Computed values

According to PBE, the (100) tetragonal O4 Si1 Zr1 surface (I-4m2) (5.6 Å film) has a computed smallest direct gap of 3.306 eV.
At the PBE level, the (11-20) hexagonal C2 Si1 Ti1 surface (P63mc) (6.3 Å film) (remark: doubtful: it includes the strain energy of another functional's geometry) shows a surface energy of 1.86 J/m2.
At the PW91 level, Pd at the Ni position (Pd_{Ni}) (site 2 of 2) in orthorhombic B6 Co1 Fe2 Ni3 (Amm2) (1 in 6) shows a density of states within about 0.4 eV of the Fermi level of 0.447 states/eV per atom, a spin polarisation near the Fermi level of -10.40 %, a net spin moment of the cell of 5.362 μB and a largest spin moment on one atom of 1.219 μB.
Experiment gives undoped PbWO4 (I41/a) a band gap of 4.7 eV (thermoluminescence and photocurrent). According to r2SCAN+rVV10, Cl substituting for O in scheelite-type PbWO4 (I41/a) (1 in 16) has a computed widest gap near the Fermi level of 2.292 eV and a computed gap between filled and empty levels of 0.813 eV.
According to optB86b-vdW, the (0001) rhombohedral Fe4 Mn3 surface (R-3m) (11.2 Å film) (remark: doubtful) has a work function of 4.26 eV.
At the LDA level, a (001) surface slab of Cu1 Ni1 (about 8 Å thick ({311} on the underlying cubic axes), with Mn for the outermost Cu) shows a mean distance to the nearest neighbour of 2.378 Å, a height between the outermost atoms of 7.114 Å and a distance from a replaced site to the nearest atom of the rest of the film of 2.358 Å.
At the revPBE level, Li substituting for Zn in MgZnO2 (P4/mmm) (under -1.5% of biaxial strain in the (001) plane, 1 in 8) shows a substitution energy of -0.04 eV.
At the r²SCAN level, the (110) cubic Al1 Co1 Cu1 surface (F-43m) (7.9 Å film) (remark: doubtful: the cells may differ in a second way, such as a distortion that only some of them made, so their differences needn't come from the stated change) shows a net moment of 0.48 μB/atom.